Simulation summary

At the r2SCAN level, a (10-10)-oriented surface of trigonal RhIr2 (P-3m1, trigonal) (9.3 Å film) shows an E_vac − EF of 5.20 eV.
At the r2SCAN level, SrCuInS3 (P21/m) shows a computed min. direct gap of 0.990 eV.
At the r2SCAN level, hexagonal Cu3Co (P-6m2, hexagonal) shows a net magnetization of 0.45 Bohr magnetons per atom.
At the r2SCAN+D3(BJ) level, a neutral Se-on-Te antisite in TiPtSe3Te (P3m1) (24-atom cell, from the pure elements) shows a defect formation energy of -0.25 eV.
At the PET-OMat-S (machine-learned potential) level, rhombohedral Al2Ga4N3AsP2 (R3, rhombohedral) shows a volume per atom of 16.0 Å³/atom.
According to r2SCAN, tetragonal Ga3FeSc4 (P4/mmm, tetragonal) has an average DOS within approximately ±0.2 eV of the Fermi level of 0.317 states/eV per atom.
According to r2SCAN, Au at the Ni position in cubic AlNiRh2 (Fm-3m, cubic) (1 in 8) has an average DOS within approximately ±0.4 eV of the Fermi level of 0.602 states/eV per atom, a near-EF spin polarization of -56.45 %, a net spin magnetization integrated over the cell of 15.15 Bohr magnetons and a largest single-site spin moment (m_max) of 1.166 Bohr magnetons.
According to AM05, trigonal Ga2Rh3Mn (P-3m1, trigonal) has an average DOS within approximately ±0.4 eV of the Fermi level of 0.385 states/eV per atom, a near-EF spin polarization of 38.36 % and a largest single-site spin moment (m_max) of 3.674 Bohr magnetons.
According to BLYP, tetragonal Al6MoZr (P4/mmm, tetragonal) has an average DOS within approximately ±0.4 eV of the Fermi level of 0.393 states/eV per atom.
At the HSEsol level, a slab cut parallel to the (100) plane of Ni2Co3Fe2 (about 8 Å thick (on the ordered crystal's own axes), with Ru for the outermost Fe) shows an average DOS within approximately ±0.2 eV of the Fermi level of 0.284 states/eV per atom, a near-EF spin polarization of -33.39 % and a largest single-site spin moment (m_max) of 3.217 Bohr magnetons.
According to DD-PBE0, P at the Te position (site 1 of 2) in hexagonal W3Se2Te4 (P-6m2, hexagonal) (1 in 16) (remark: doubtful) has a net spin magnetization integrated over the cell of 0.500 Bohr magnetons and a largest single-site spin moment (m_max) of 0.083 Bohr magnetons.
According to LDA, a 2D sheet of monoclinic CoCl3 (C2/m, monoclinic) (2 layers) (remark: doubtful) has a harmonic mean of the directional hole effective masses of 2.536 m0.
At the revTPSS level, rhombohedral TaBiBa2O6 shows a computed largest energy gap near the Fermi level of 2.550 eV and a computed ε(lowest unoccupied) − ε(highest occupied) of 2.550 eV. Experiment gives TaBiBa2O6 (R-3) a band gap of 3.2 eV (film, 40 nm, optical absorption).
At the r2SCAN level, Sc3Pt7Si4 (P-1) shows an average DOS within approximately ±0.4 eV of the Fermi level of 0.416 states/eV per atom.
According to HSE06, neutral antisite Bi on the Hf sublattice in tetragonal BiInPt2Hf2 (I-42d, tetragonal) (24-atom cell) has a computed largest energy gap near the Fermi level of 0.875 eV and a computed ε(lowest unoccupied) − ε(highest occupied) of 0.000 eV.
At the DD-RSH-CAM level, Br substituting for Se (site 3 of 8) in Hf2ZrSnSe8 (P3m1) (1 in 24) (remark: doubtful) shows a computed largest energy gap near the Fermi level of 0.538 eV, a net spin magnetization integrated over the cell of 0.500 Bohr magnetons and a largest single-site spin moment (m_max) of 0.118 Bohr magnetons.
According to PBEsol, Ti at the Hf position in tetragonal HfCo2Si2 (I4/mmm, tetragonal) (1 in 5) has an average DOS within approximately ±0.4 eV of the Fermi level of 0.564 states/eV per atom.
At the rev-vdW-DF2 level, a (100)-oriented surface of orthorhombic Rh5Ge2Si (Pbam, orthorhombic) (5.4 Å film) shows a computed band gap Eg of 0.00 eV.
At the r2SCAN level, Pt substituting for Ni in Mg5Ni (P-62m) (1 in 6) shows an a-axis length of 5.245 Å, a cell length c of 4.767 Å, a mean distance between the dopant and its 12 nearest neighbours of 2.958 Å and a change in average atomic volume of -0.043 %.
According to HISS, BaFeTeO6 (P312) (remark: doubtful: the run may have ended in a false, metastable or unconverged electronic or spin state) has a net magnetization of 0.22 Bohr magnetons per atom.
According to HSE06, Ga substituting for Sn in CaNi4Sn2 (I4/mcm) (1 in 8) has an average DOS within approximately ±0.4 eV of the Fermi level of 0.395 states/eV per atom.
At the r2SCAN level, a (100)-oriented surface of tetragonal Cu8Co (I4/mmm, tetragonal) (11.3 Å film) shows an average DOS within approximately ±0.2 eV of the Fermi level of 0.302 states/eV per atom, a near-EF spin polarization of -11.45 % and a largest single-site spin moment (m_max) of 1.891 Bohr magnetons.
At the HSE06 level, Mo2VO6 (P42/mnm) shows a computed band gap Eg of 0.00 eV.
According to PBEsol, a (110)-oriented surface of tetragonal Sn3Te (P4/mmm, tetragonal) (12.3 Å film) has an E_vac − EF of 4.01 eV.
At the HSE06 level, a (010)-oriented surface of monoclinic Ni2PdGe2 (Pm, monoclinic) (9.2 Å film) shows a computed band gap Eg of 0.00 eV.
At the r2SCAN level, a (001)-oriented surface of cubic PtBaGe (P2_13, cubic) (6.7 Å film) shows a computed band gap Eg of 0.00 eV.
At the MS0 level, a slab cut parallel to the (11-20) plane of ScYRb2S4 (about 8 Å thick) shows a computed band gap Eg of 2.75 eV.
At the rVV10 level, a 2D sheet of monoclinic SnZrSe4 (P2_1/m, monoclinic) (1 layer) shows a harmonic mean of the directional hole effective masses of 0.282 m0.
At the LAK level, tetragonal Pt5Mg2AsP (P4mm, tetragonal) shows a volume per atom of 16.7 Å³/atom.
At the PBEsol level, the (010) surface of Ru3Co2Cu (Amm2) (5.2 Å film) shows a net magnetization of 0.59 Bohr magnetons per atom.
At the SevenNet-l3i5 (machine-learned potential) level, Zn at the Li position in tetragonal AlLaLi2O4 (I-42m, tetragonal) (1 in 8) shows a substitutional energy of 3.56 eV.
At the LDA level, monoclinic Pd7Mn3 (C2/m, monoclinic) (remark: not the ground state) shows an average DOS within approximately ±0.2 eV of the Fermi level of 0.752 states/eV per atom, a near-EF spin polarization of 14.30 % and a largest single-site spin moment (m_max) of 3.978 Bohr magnetons.